Calculated properties

Within HSE06, GaBiV2O8 (P-1) is found to have a calculated band gap of 3.1 eV.
tetragonal Cu<sub>3</sub>BiSe<sub>4</sub> (I-42m) was studied in AM05, where its calculated band gap equals 0.0 eV.
In experiments on ZnCu2GeSe4 (I-4), the band gap is 1.38 eV (powder, diffuse reflectance). Within SCAN, ZnCu2GeSe4 (I-4) is found to have a calculated band gap of 0.2 eV.
In experiments on unstrained YPt2B2C (LuNi2B2C type, I4/mmm), the band gap is 0 eV (a metal, no gap). tetragonal yttrium platinum borocarbide (I4/mmm) (uniaxial [001] strain of +2%) was studied in r²SCAN, where its calculated band gap equals 0.0 eV.
scheelite-type barium tungsten oxide (I4<sub>1</sub>/a) (uniaxial [001] strain of -3.6%) was studied in TPSS, where its calculated band gap equals 4.9 eV.
Within HSE06, BaSiO3 (P212121) is found to have a calculated band gap of 6.3 eV.
Within WC, cubic FeAu (Pm-3m) (remark: not the ground state) is found to have a calculated band gap of 0.0 eV.
monoclinic In<sub>2</sub>Sc<sub>3</sub>GaN<sub>6</sub> (Pm) was studied in HSE12s, where its calculated band gap equals 2.5 eV.
Within LDA, Al5PSb4 (R3m) (+1.5% biaxial strain in the (0001) plane, other dimensions held) is found to have a calculated band gap of 0.2 eV.
Within HSE06, orthorhombic vanadium monotelluride (Cmcm) is found to have a calculated band gap of 0.4 eV.
Within rVV10, triclinic C<sub>38</sub>H<sub>40</sub>Cl<sub>6</sub>N<sub>6</sub>O<sub>2</sub>S<sub>2</sub> (P-1) (at 1 GPa) is found to have a calculated band gap of 0.6 eV.
orthorhombic InGe<sub>2</sub>Te<sub>3</sub> (Immm) was studied in HISS+SOC, where its calculated band gap equals 0.0 eV.
Within evGW@r2SCAN, stannite Cu<sub>2</sub>HgSiTe<sub>4</sub> (at 3 GPa) is found to have a calculated band gap of 0.6 eV.
monoclinic TiMnTe<sub>4</sub> (C2/m) (at 8 GPa) was studied in HSE06, where its calculated band gap equals 0.0 eV.
Within evGW0@r2SCAN, tetragonal AuGaCl<sub>4</sub> (I-4) is found to have a calculated band gap of 4.5 eV.
orthorhombic NiAg<sub>8</sub>In<sub>5</sub> (Amm2) (biaxial ε<sub>∥</sub> = -1.5%, (001) plane) was studied in PBEsol, where its calculated band gap equals 0.0 eV.